Simulation summary

r²SCAN predicts that U4Nb4C7 (space group R3m, No. 160) (nonmagnetic calculation) has a volume of 14 A^3/atom.
r²SCAN gives Mg3Ni4Si4 (space group Immm, No. 71) a volume of 14 A^3/atom.
r2SCAN+rVV10 gives Hg3Cd8FeTe12 (space group P1) a volume of 34 A^3/atom.
r²SCAN gives manganese (space group P4132, No. 213) a volume of 14 A^3/atom. Measurements on it find a volume of 12.59 Å³/atom (diffraction).
r2SCAN+rVV10 predicts that Ge4Se3S (space group Pmn21, No. 31) has a volume of 22 A^3/atom.
B3LYP predicts that CaZn15O16 (space group Cm, No. 8) has a volume of 13 A^3/atom.
r²SCAN predicts that HfTiInC (space group P-3m1, No. 164) has a volume of 16 A^3/atom.
r²SCAN predicts that Ir8Ge8Cl (space group Cm, No. 8) (nonmagnetic calculation) has a volume of 16 A^3/atom.
r²SCAN gives La3BeAlS7 (space group P63, No. 173) a volume of 23 A^3/atom.
r²SCAN predicts that KCu2Se2 (space group I4/mmm, No. 139) has a volume of 21 A^3/atom. When KCu2Se2 (Fmmm) is measured, the volume is 21.91 Å³/atom (diffraction).
HSE06+D3 gives CdIn2Te2Se2 (space group C2, No. 5) a volume of 31 A^3/atom.
r²SCAN predicts that Ba3Ir4In4 (space group I-43m) has a volume of 26 A^3/atom.
r²SCAN predicts that VIr3 (space group Pm-3m, No. 221) has a volume of 14 A^3/atom. In experiments on VIr3 (Pm-3m), the volume is 13.85 Å³/atom (diffraction).
r²SCAN predicts that Ru4Rh5 (space group R-3m, No. 166) has a volume of 14 A^3/atom.
r²SCAN predicts that MnIr2 (space group I4/mmm, No. 139) has a volume of 14 A^3/atom.
r2SCAN+rVV10 gives Pr5UN6 (space group C2/m, No. 12) a volume of 17 A^3/atom.
r²SCAN predicts that Pd4B (space group C2/c, No. 15) has a volume of 14 A^3/atom.
r2SCAN+rVV10 gives AgZn2AlO4 (space group Pmn21, No. 31) a volume of 12 A^3/atom.
r²SCAN gives Rh2ZnGa (space group P4/mmm, No. 123) a volume of 13 A^3/atom.
r²SCAN predicts that In4SiO8 (space group C2/m) has a volume of 13 A^3/atom.
r²SCAN gives BaLa2(Te3O8)(TeO3)2 (space group C2/c, No. 15) a volume of 17 A^3/atom.
r²SCAN gives ZnGaGeAs3 (space group P2221, No. 17) a volume of 23 A^3/atom.
r2SCAN+rVV10 predicts that RaBa(O2)2 (space group Cmmm, No. 65) has a volume of 17 A^3/atom.
r²SCAN gives GdPdBi (space group F-43m, No. 216) a volume of 25 A^3/atom.
r2SCAN+rVV10 predicts that osarsite (OsAsS) has a volume of 16 A^3/atom.
r2SCAN+U gives Sr2VO3 (space group P-3m1, No. 164) a volume of 14 A^3/atom.
r²SCAN gives Ag4TeO5 (space group C2/c, No. 15) a volume of 14 A^3/atom.
r2SCAN+U gives ZnNi7Al16O32 (space group Cm, No. 8) a volume of 9 A^3/atom.
r²SCAN predicts that Ca4Ti3O10 (space group Pbca) has a volume of 12 A^3/atom.
r2SCAN+rVV10 gives Zn2TeS (space group P-4m2) a volume of 24 A^3/atom.
r²SCAN predicts that Ca2Pd2Bi (space group Fdd2, No. 43) has a volume of 24 A^3/atom.
r²SCAN predicts that SrCa3Cu (space group P21/m, No. 11) has a volume of 39 A^3/atom.